Cu2ZnSnTe3Se (Cm) was studied in DFT-HSE06, where its heat of formation equals -0.4 eV atom⁻¹.
Within DFT-r2SCAN, B2 lithium aluminide is found to have a heat of formation of -0.1 eV atom⁻¹. Experimentally, LiAl (Fd-3m) has a formation enthalpy of -48.6 kJ/mol, or -0.252 eV/atom (experimental value quoted from Barin's thermochemical tables).
MgHg2O3 (Cmc21) was studied in r2SCANh, where its heat of formation equals -1.1 eV atom⁻¹.
Within r2SCAN+rVV10, SrLaTe2 (P-3m1) is found to have a heat of formation of -1.9 eV atom⁻¹.
MgV2(AsO4)2F2 (P1) was studied in r2SCAN+U, where its heat of formation equals -2.3 eV atom⁻¹.
Within DFT-HSE06, Ca2PtO4 (Cmmm) is found to have a heat of formation of -2.0 eV atom⁻¹.
Sb2TeS5 (Cmcm) was studied in HSE06+D3, where its heat of formation equals 0.0 eV atom⁻¹.
Within DFT-r2SCAN, SmNbB4 (Cmmm) is found to have a heat of formation of -0.6 eV atom⁻¹.
Within DFT-r2SCAN, Sc2WC2 (C2/c) is found to have a heat of formation of -0.6 eV atom⁻¹.
Ba2Mg3H10 (C2/m) was studied in r2SCAN+rVV10, where its heat of formation equals -0.5 eV atom⁻¹.
Within DFT-r2SCAN, Sc3Ru2Au (P4/mmm) is found to have a heat of formation of -0.7 eV atom⁻¹.
Within r2SCAN+rVV10, Hg2CdTeSe2 (I-4m2) is found to have a heat of formation of -0.4 eV atom⁻¹.